With SevenNet-l3i5 (machine-learned potential), we obtain for In2O3 in P-3m1 a V/N of 13.2 Å^3/atom. Experimentally, In2O3 (R-3c) has a volume of 12.61 Å³/atom (diffraction). Calculations on ScRbSeS in Pc (2/2 superlattice) with PET-OMAD-S (machine-learned potential) yield a V/N of 25.1 Å^3/atom. With MS0, we obtain for PdPtFe2Si2 in P4mm a V/N of 12.9 Å^3/atom. With MACE-MPA-0 (machine-learned potential), we obtain for CuLiBaO2 in Imma (1/1 superlattice) a V/N of 16.4 Å^3/atom. With GGA-PBEsol, we obtain for RuCoFeGe in P3m1 (3/3 superlattice) a V/N of 12.2 Å^3/atom. With BEEF-vdW, we obtain for MnFeAl4 in P4/mmm a V/N of 13.1 Å^3/atom. With LAK, we obtain for PtW in Pmma a V/N of 15.5 Å^3/atom. Calculations on L12 InAg3 with SG4 yield a V/N of 17.7 Å^3/atom. In experiments on it, the volume is 17.79 Å³/atom (diffraction). Calculations on NiB in Cmcm with GGA-PBEsol yield a V/N of 7.8 Å^3/atom. In the lab, it shows a volume of 8.02 Å³/atom (diffraction). With GGA-PBEsol, we obtain for SbTeSe in C2/m a V/N of 31.4 Å^3/atom. With HSE06, we obtain for SnCeO4 in R-3m (1/1 superlattice) a V/N of 12.0 Å^3/atom. With AM05, we obtain for PdV5 in P4/mmm a V/N of 13.2 Å^3/atom. Calculations on ordered Mo1.5W1.5Ge in R32 (1/1 superlattice) with GGA-PBEsol yield a V/N of 14.9 Å^3/atom. Calculations on Bi2NbTaTi2 in P4mm (1/1 superlattice) with GGA-PBEsol yield a V/N of 19.2 Å^3/atom. With LDA, we obtain for In2BPBi2 in I-4m2 a V/N of 27.0 Å^3/atom. Calculations on ZnRbP in P63/mmc with GGA-PBEsol yield a V/N of 25.5 Å^3/atom. With SG4, we obtain for SnZnTe2 in P-3m1 (3/3 superlattice) a V/N of 26.2 Å^3/atom. Calculations on TaW in Pm-3m with r2SCAN+SOC yield a V/N of 16.7 Å^3/atom. With r²SCAN, we obtain for GaInV4C2 in P-6m2 (1/1 superlattice) a V/N of 12.5 Å^3/atom. Calculations on PtCuSc3 in P2/m (1/1 superlattice) with HSE06 yield a V/N of 20.3 Å^3/atom. With r²SCAN, we obtain for rutile TiO2 in P42/mnm a V/N of 10.4 Å^3/atom. Experimentally, TiO2 (P42/mnm) has a volume of 10.39 Å³/atom (diffraction). With OFR2, we obtain for wurtzite InP a V/N of 25.4 Å^3/atom. In the lab, InP (F-43m) shows a volume of 25.03 Å³/atom (diffraction). Calculations on BaPbTi2O6 in P4mm (1 + 1 superlattice) with HSE06 yield a V/N of 12.7 Å^3/atom. With GGA-PBEsol, we obtain for InTi6Hf in P-6m2 a V/N of 17.8 Å^3/atom. Calculations on AlZr3C in Pm-3m with GGA-PBEsol yield a V/N of 18.0 Å^3/atom. With GGA-PBEsol, we obtain for PbInTi4 in C2/m (2/2 superlattice) a V/N of 18.2 Å^3/atom. With r²SCAN, we obtain for Pd2LaSbAs in P4/nmm a V/N of 21.4 Å^3/atom. With HSE06, we obtain for AlRbP in C2/m a V/N of 26.0 Å^3/atom. Calculations on W5Nb in C2/m with HSE06 yield a V/N of 16.1 Å^3/atom. With GGA-PBEsol, we obtain for CuNiAlB2 in Cmmm (2 + 2 superlattice) a V/N of 9.8 Å^3/atom. Calculations on AgInAu8La2 in P-4m2 (1/1 superlattice) with GGA-PBEsol yield a V/N of 20.2 Å^3/atom. With GGA-PBEsol, we obtain for Sn2Ta2La in I4/mmm a V/N of 23.3 Å^3/atom.